DFT results

PBE+U run on Cu6V2O7 in P2_1/c finished: total magnetic moment per atom = 0.13 μB per atom
MACE-MPA-0 (machine-learned potential) run on TaWCN in R3m finished: lowest ω_opt(Γ) (< 0 if imaginary) = 45.76 1/cm
PBEsol run on 2H-SiC in P6_3mc, pressure: 10 GPa finished: enthalpy relative to the zinc-blende phase = 2.20 meV/atom
PBEsol run on YScBN3 in Imm2 (remark: doubtful) finished: orientationally averaged effective hole mass (harmonic average) = 1.155 mₑ
TPSS run on Al3PAsBi in Imm2 (remark: doubtful: it includes the strain energy of another functional's geometry) finished: E_form = -0.25 eV/atom
LDA run on Ni, NM calculation (remark: doubtful: it includes the strain energy of another functional's geometry) finished: relative energy E_rel (FM-initialized state taken as zero) = 44.60 meV per Ni atom
LDA run on BaSrZr2O6 in Pmm2 finished: V/N = 14.1 Å³ per atom
PBEsol run on Mg6SeTe5 in P3m1 (remark: doubtful) finished: V/N = 32.0 Å³ per atom
PET-OMat-S (machine-learned potential) run on ordered Hf1.5Ti0.5N in Cc finished: V/N = 14.8 Å³ per atom
PBE run on ordered Mg0.2Cd0.2Zn0.6Te in R3m finished: density ρ = 5.071 g/cm3, average nearest-neighbor distance = 2.708 angstrom, length of lattice vector a = 4.470 angstrom, lattice parameter c = 55.12 angstrom, mean Te-site bond distance (CN = 4) = 2.745 angstrom
rSCAN run on SnGeSeTe, sheet, -1.6% uniaxial strain in its plane, at right angles to a shortest lattice vector (remark: doubtful) finished: CBM depth below vacuum = 3.18 eV
PBE run on CsBiNb2O7 in P4/mmm finished: V/N = 16.1 Å³ per atom
PBEsol run on HfVO4 in P-4m2 finished: E_form = -2.87 eV/atom
PBEsol run on ordered MgS0.6Se0.4 in R3m finished: orientationally averaged effective hole mass (harmonic average) = 0.733 mₑ
PBE+U run on GdCu2P2 in P4/nmm finished: E_form = -0.62 eV/atom
PET-OMat-S+D3(BJ) (machine-learned potential) run on ordered Cs0.5Rb0.5SnBr3 in P4/mmm, (100) biaxial strain, ε = +3% finished: V/N = 41.3 Å³ per atom
PBE+D3(BJ) run on ordered HfS0.5Se0.75Te0.75 in P3m1, -1% [1-100] uniaxial strain finished: length of lattice vector a = 3.717 angstrom, lattice parameter c = 25.00 angstrom, density ρ = 7.710 g/cm3, average nearest-neighbor distance = 2.666 angstrom, minimum first-shell distance around Hf = 2.521 angstrom, d_max from Hf to its first coordination shell = 2.878 angstrom
PBEsol+SOC run on MgAgAs-type ScAuSn finished: V/N = 22.0 Å³ per atom; vs expt.: volume = 22.04 Å³/atom (diffraction)
PET-MAD-S 1.6 (machine-learned potential) run on Hf3Sn3N8 in R-3m, -2% biaxial strain in the (11-20) plane finished: V/N = 12.8 Å³ per atom
LDA run on ordered PbS0.4Se0.6 in R-3m finished: E_form = -0.66 eV/atom
WC run on AgCu2In in F-43m, at 6 GPa finished: V/N = 14.7 Å³ per atom
PBE run on beta′-TaRu, (001) biaxial strain, ε = -2% finished: V/N = 15.8 Å³ per atom; vs expt.: unstrained TaRu (P4/mmm): volume = 15.96 Å³/atom (diffraction)
PBEsol run on NbWO4 in Cmmm, +2.4% biaxial strain in the (001) plane finished: length of lattice vector a = 7.156 angstrom, b-axis length = 7.209 angstrom, lattice parameter c = 2.721 angstrom, density ρ = 8.062 g/cm3, average nearest-neighbor distance = 2.023 angstrom, minimum first-shell distance around W = 1.990 angstrom
r²SCAN run on ScCu2GaO4 in P-3m1 (remark: doubtful: it includes the strain energy of another functional's geometry) finished: E_form = -2.04 eV/atom